compound	space group	case	theory	volume [Å³ per atom]	experiment
Co2NiPtSi4	Pmm2	1 + 1 superlattice	DFT (PBEsol)	12	-
Co<sub>2</sub>Ni<sub>2</sub>PdPt	No. 156	1 + 1 superlattice	EAM (force field)	12	-
ordered Sc<sub>0.5</sub>In<sub>0.5</sub>N	No. 156	2 + 2 superlattice	DFT (PBEsol)	15	-
chalcopyrite AgInSe<sub>2</sub>	No. 122	-	DFT (PBEsol)	27	volume 27.27 Å³/atom (diffraction)